Calculated properties

DFT-LDA run on PbZrS2F2 (space group P4mm, No. 99) finished: calculated VBM–CBM gap = 1.49 eV
HSE06@PBE run on Ga2AlAs3(0 1 0) (space group Imm2, No. 44), film 18.1 angstroms in thickness finished: calculated VBM–CBM gap = 1.52 eV
DFT (PBEsol) run on TiTaSi4(0 1 0) (space group Amm2, No. 38), film 5.3 angstroms in thickness finished: calculated VBM–CBM gap = 0.00 eV
revTPSS run on ordered SnS0.5Se0.5 (space group Pmc21, No. 26) finished: calculated VBM–CBM gap = 0.61 eV
TPSS run on HfTiO4 (space group P21212) finished: calculated VBM–CBM gap = 2.84 eV; vs experiment: HfTiO4 (orthorhombic, Pbcn): optical gap = 3.42 eV (film, annealed, indirect allowed transition, XPS Hf:Ti 0.38:0.62, optical absorption)
DFT (PBE) run on La3Ni2B2N3 (space group I4/mmm), (100) surface, 3.7 Å film finished: calculated VBM–CBM gap = 0.00 eV; vs experiment: bulk La3Ni2B2N3 (I4/mmm): band gap = 0 eV (a metal, no gap)
HSE06 hybrid DFT run on TiSSe, 2D sheet finished: calculated VBM–CBM gap = 1.28 eV
DFT (PBE) run on ScY2AlO6(11-20) (space group P-6m2, No. 187), film 5.3 angstroms in thickness finished: calculated VBM–CBM gap = 2.92 eV
DFT-LDA run on Ru2Al3, (001) film, about 7 Å thick, with Cu for the outermost Al finished: calculated VBM–CBM gap = 0.00 eV
DFT-LDA run on C16 Zr2Ni(1 0 1) (space group I4/mcm, No. 140), film 4.0 angstroms in thickness finished: calculated VBM–CBM gap = 0.00 eV; vs experiment: bulk Zr2Ni (I4/mcm): band gap = 0 eV (a metal, no gap)
DFT (PBE) run on hexagonal GeSb2Te4(10-11) (space group R-3m, No. 166), film 3.7 angstroms in thickness finished: calculated VBM–CBM gap = 0.00 eV
HSE06@PBE run on WMoSe4 (space group Cm) finished: calculated VBM–CBM gap = 1.36 eV; vs experiment: Mo0.5W0.5Se2 (monolayer, P63/mmc): optical gap = 1.63 eV (monolayer, 12 K, photoluminescence)
DFT-LDA run on PtPdSi (space group I-4m2), (100) surface, 12.1 Å film finished: calculated VBM–CBM gap = 0.00 eV
HSE06@PBE run on h-MgO(11-20), film 3.5 angstroms in thickness finished: calculated VBM–CBM gap = 4.54 eV; vs experiment: bulk MgO (phase not stated): band gap = 7.8 eV (bulk value, approximate)
HSE06 hybrid DFT run on SnSSe (space group P3m1, No. 156), 2D sheet, layer count 1 finished: calculated VBM–CBM gap = 1.67 eV; vs experiment: SnSSe (alloy, P-3m1): band gap = 1.59 eV (nanostructure, diffuse reflectance)
DFT (PBE) run on In3Ga2PAs4 (space group R3m, No. 160) finished: calculated VBM–CBM gap = 0.00 eV
DFT (PBEsol) run on Mg4Zn2S3Te3 (space group Cm) finished: calculated VBM–CBM gap = 1.09 eV
DFT (PBE) run on TbVO4 (space group I41/amd, No. 141) finished: calculated VBM–CBM gap = 0.25 eV
DFT (PBE) run on ZrO2(1 0 0) (space group P42/nmc, No. 137), film 7.2 angstroms in thickness (remark: doubtful: the cells may differ in a second way, such as a distortion that only some of them made, so their differences needn't come from the stated change) finished: calculated VBM–CBM gap = 3.50 eV; vs experiment: bulk ZrO2 (tetragonal, P42/nmc): band gap = 5.8 eV
PBE0@PBE run on Ga3AlB2P6 (space group Cm) finished: calculated VBM–CBM gap = 2.22 eV
PBE0@PBE run on GeS (space group R3m, No. 160), 2D sheet, layer count 1 finished: calculated VBM–CBM gap = 3.97 eV; vs experiment: GeS (Pnma): band gap = 1.6 eV (nanostructure, 60 layers, absorption edge)
HSE06@PBE run on BiOI (space group Pnma, No. 62) finished: calculated VBM–CBM gap = 2.80 eV; vs experiment: BiOI (P4/nmm): band gap = 1.78 eV (p-type)
HSE06@PBE run on tungstenite (WS2) (space group P63/mmc, No. 194), 2D sheet, layer count 1 finished: calculated VBM–CBM gap = 2.43 eV; vs experiment: WS2 (P63/mmc): band gap = 2.73 eV (monolayer, two-photon absorption)
PBE0@PBE run on Nb2O5(1 0 0) (space group Pmmn, No. 59), film 9.5 angstroms in thickness finished: calculated VBM–CBM gap = 4.73 eV; vs experiment: bulk Nb2O5 (amorphous): band gap = 3.4 eV